DFT results

Q: What does HSE06+BSE give for C7H6FN3O4S2 in P1, No. 1?
A: The ground-state direct-exciton binding energy is 1.675 eV, the optical gap (lowest bright exciton) is 3.251 eV and the refractive index at 589 nm including excitonic effects is 1.867.

Task: estimate the DFT-LDA result for U2Zr in P6/mmm, No. 191.
Answer: D(E) averaged from about 0.2 eV below to about 0.2 eV above E_F 1.986 states/eV per atom and average Fermi velocity 1.994 10⁵ m/s

Task: estimate the GAM result for Ge2AlTaO6 in R-3 (R-3 order with 0% unlike pairs) (remark: doubtful: it includes the strain energy of another functional's geometry).
Answer: ΔH_f -1.68 eV atom⁻¹

Task: estimate the GGA-PBEsol result for Ge12PbSn3 in P3m1, No. 156 (uniaxial [11-20] strain of +1%, laterally clamped).
Answer: energy relative to the unstrained structure 0.690 meV per atom and uniaxial stress σ (positive in tension) 0.983 GPa

Q: What does r²SCAN give for LiCu3 in Pm-3m (on the lattice of AuCu3)?
A: The bulk modulus B is 54 GPa.

Experiment gives As2Te3 (C2/m) an electron mass of 0.36 m_e (300 K).
Q: What does PBEsol+D3 give for α-diarsenic tritelluride (remark: doubtful)?
A: The electron effective mass m* is 0.12 m0.

Q: What does r²SCAN+D3(BJ)-ATM give for C5H5BO4 in P21/c (+2.4% biaxial strain in the (001) plane)?
A: The hole effective mass (harmonic mean over directions) is 2.667 m0, the energy relative to the unstrained structure is 0.949 meV per atom and the mean in-plane stress σ_∥ (positive = tensile) is 0.612 GPa.

Task: estimate the PET-OMAD-S (machine-learned potential) result for potassium gallium disulfide in I-42d, No. 122.
Answer: lowest Γ-point phonon frequency excluding acoustic modes (imaginary reported as negative) 62.42 cm⁻¹

Task: estimate the MEAM (force field) result for Pt7V in Fm-3m, No. 225 (under 8 GPa).
Answer: volume per atom 14.4 Å3/atom

Q: What does GGA-PBEsol give for CaCoSn2 in P4/nmm, No. 129 (under 6 GPa)?
A: The D(E) averaged from about 0.2 eV below to about 0.2 eV above E_F is 0.714 states/eV per atom.

Q: What does PET-MAD-S 1.6 (machine-learned potential) give for Cu2HgSe2SiTe2 in Aem2, No. 39?
A: The volume per atom is 25.4 Å3/atom.

Task: estimate the r²SCAN+SOC result for AlCoCuTi in F-43m, No. 216.
Answer: theoretical electronic band gap 0.00 eV

Task: estimate the evGW0@r²SCAN result for K2MnGeF6 in R-3 (+2% biaxial strain in the (0001) plane).
Answer: theoretical electronic band gap 5.59 eV

Task: estimate the WC result for Ca2Lu2O5 in P4/mmm, No. 123.
Answer: volume per atom 15.0 Å3/atom

Q: What does GGA-PBEsol give for Co2Mn3Ni4Pt3 in P2/m, No. 10?
A: The shortest Pt–X distance (X in the first shell) is 2.557 Å and the longest Pt bond length in the first coordination shell is 2.663 Å.

Measurements on Ba3I2Si (Fddd) find a volume of 43.50 Å³/atom (diffraction).
Task: estimate the PET-MAD-S 1.6 (machine-learned potential) result for Ba3I2Si in Immm, No. 71.
Answer: volume per atom 43.9 Å3/atom

Task: estimate the HSE result for Ca2Al2O5 in Ima2 (remark: doubtful).
Answer: hole effective mass (harmonic mean over directions) 1.231 m0

Q: What does HSE give for MoS5SeSn2 in Cm, No. 8?
A: The theoretical lowest direct bandgap is 0.371 eV.

Task: estimate the AM05 result for CdI6K2Sn in R3, No. 146.
Answer: elastic Debye temperature θ_D 97.01 K

As measured, unstrained Si (Fd-3m) has a smallest direct gap of 3.4 eV (298 K, at Γ).
Task: estimate the GGA-PBEsol result for elemental silicon in C2/m, No. 12 (ε_biax = +3.6% in the (010) plane).
Answer: theoretical lowest direct bandgap 0.888 eV

Task: estimate the PBEsol+D3(BJ) result for C22H32Se4 in P-1 (on the lattice of C22H32S4).
Answer: hole effective mass (harmonic mean over directions) 1.287 m0

Task: estimate the r²SCAN result for Sr5S4Se in C2/m.
Answer: ΔH_f -2.45 eV atom⁻¹

Task: estimate the GGA-PBEsol result for BaISe in Immm, No. 71.
Answer: bulk modulus B 20 GPa

Q: What does vdW-DF2 give for MnPt15 in Pm-3m?
A: The ΔH_f is 0.00 eV atom⁻¹.